{"formula": "Cr2TeO6", "sg": "P42/mnm", "case": "(001) surface, 13.7 Å film", "xc": "DFT-HSE06", "remark": "doubtful: the cell's symmetry or starting geometry may have kept it from a lower structure", "net spin moment [μB per atom]": 0.52}
{"formula": "FePd2Cu(100)", "sg": "I4/mmm", "case": "7.8 Å thick layer", "xc": "HISS", "remark": "doubtful: the cells may be in different spin or electronic states, so their differences needn't come from the stated change", "net spin moment [μB per atom]": 1.00}
{"formula": "PdNi5(10-10)", "sg": "P-3m1", "case": "6.6 Å thick layer", "xc": "DFT-HSE06", "remark": "doubtful: the cells may be in different spin or electronic states, so their differences needn't come from the stated change", "net spin moment [μB per atom]": 0.77}
{"formula": "FeAl6Si2(10-10)", "sg": "P-62m", "case": "5.8 Å thick layer", "xc": "PBEsol+SOC", "net spin moment [μB per atom]": 0.07}
{"formula": "Rb2TlFeO4", "sg": "I-4", "xc": "PBEsol+U", "remark": "not the ground state", "net spin moment [μB per atom]": 0.62}
{"formula": "Co2BiO6", "sg": "P-31m", "xc": "DFT-HSE06", "net spin moment [μB per atom]": 0.11}
{"formula": "Co7Ge3(110)", "sg": "C2/m", "case": "14.3 Å thick layer", "xc": "DFT-PBEsol", "net spin moment [μB per atom]": 0.59}
{"formula": "Cr3Fe(0001)", "sg": "R-3m", "case": "4.0 Å thick layer", "xc": "DFT-r2SCAN", "remark": "doubtful", "net spin moment [μB per atom]": 1.33}
{"formula": "Ti2TaMn3(110)", "sg": "P4/mmm", "case": "6.3 Å thick layer", "xc": "DFT-r2SCAN", "remark": "doubtful", "net spin moment [μB per atom]": 0.73}
{"formula": "Pd7Ni5", "case": "(100) thin film, roughly 11 Å in thickness, outermost Ni sites occupied by Cu", "xc": "DFT-r2SCAN", "net spin moment [μB per atom]": 0.48}
{"formula": "Cr2As(100)", "sg": "P4/nmm", "case": "5.2 Å thick layer", "xc": "DFT-PBEsol", "remark": "doubtful", "net spin moment [μB per atom]": 1.33}
{"formula": "MnRhTe(110)", "sg": "F-43m", "case": "10.7 Å thick layer", "xc": "DFT-HSE06", "net spin moment [μB per atom]": 1.37}
{"formula": "Cr2Ag2SbS6(010)", "sg": "C2/m", "case": "16.1 Å thick layer", "xc": "DFT (LDA)", "net spin moment [μB per atom]": 0.45}
{"formula": "Pt3Ni2Au(110)", "sg": "P4/mmm", "case": "5.8 Å thick layer", "xc": "DFT-PBEsol", "net spin moment [μB per atom]": 0.37}
{"formula": "Fe2PtPdNi2", "sg": "P4/mmm", "xc": "DFT-PBEsol", "net spin moment [μB per atom]": 1.24}
{"formula": "RhPtNiGa", "sg": "F-43m", "xc": "N12", "net spin moment [μB per atom]": 0.21}
{"formula": "AlVNb2O8", "sg": "Cm", "xc": "DFT-PBEsol", "net spin moment [μB per atom]": 0.17}
{"formula": "HfVSe3Te", "sg": "Cm", "xc": "rVV10", "net spin moment [μB per atom]": 0.21}
{"formula": "ScFe6Ge4(0001)", "sg": "R-3m", "case": "6.5 Å thick layer", "xc": "DFT-r2SCAN", "remark": "not the ground state", "net spin moment [μB per atom]": 1.51}
{"formula": "Fe4Pd4Ni", "sg": "I4/mmm", "xc": "r2SCAN+rVV10", "net spin moment [μB per atom]": 1.61}
{"formula": "MnGa2S4", "sg": "R3m", "case": "sheet, 1 layer", "xc": "rev-vdW-DF2", "net spin moment [μB per atom]": 0.60}
{"formula": "V2Pt3Zn", "sg": "P4/mmm", "case": "(101) surface, 10.6 Å film", "xc": "DFT-r2SCAN", "remark": "doubtful", "net spin moment [μB per atom]": 0.22}
{"formula": "NbMnRuIr(110)", "sg": "F-43m", "case": "4.4 Å thick layer", "xc": "vdW-DF", "net spin moment [μB per atom]": 0.94}
{"formula": "TaRu2Fe(110)", "sg": "Fm-3m", "case": "4.3 Å thick layer", "xc": "DFT-PBEsol", "net spin moment [μB per atom]": 0.90}
{"formula": "V4AlSe8(001)", "sg": "F-43m", "case": "15.1 Å thick layer", "xc": "DFT-PBEsol", "net spin moment [μB per atom]": 0.37}
{"formula": "Mn3Co3Si2(11-20)", "sg": "R3m", "case": "3.9 Å thick layer", "xc": "DFT-PBEsol", "remark": "doubtful: the cells may be in different spin or electronic states, so their differences needn't come from the stated change", "net spin moment [μB per atom]": 1.62}
{"formula": "Ru2Ni3Cu2", "sg": "R-3m", "case": "(11-20) surface, 5.2 Å film", "xc": "DFT-PBEsol", "net spin moment [μB per atom]": 0.27}
{"formula": "Fe2Co2PtNi", "sg": "P-3m1", "xc": "DFT-HSE06", "net spin moment [μB per atom]": 1.80}
{"formula": "Fe2Ni3", "sg": "C2/m", "xc": "optB86b-vdW", "net spin moment [μB per atom]": 1.42, "experiment": "Fe0.4Ni0.6 (alloy, Fm-3m): saturation moment per atom = 1.5 μB (magnetisation)"}
{"formula": "HoCd2(11-20)", "sg": "P6/mmm", "case": "4.9 Å thick layer", "xc": "DFT-PBEsol", "net spin moment [μB per atom]": 1.17}
{"formula": "NpPd2Si2(100)", "sg": "I4/mmm", "case": "4.0 Å thick layer", "xc": "PBEsol+SOC", "remark": "not the ground state", "net spin moment [μB per atom]": 0.74}
{"formula": "Fe5Al4Si", "sg": "P4/mmm", "case": "(110) surface, 8.0 Å film", "xc": "vdW-DF2", "net spin moment [μB per atom]": 0.47}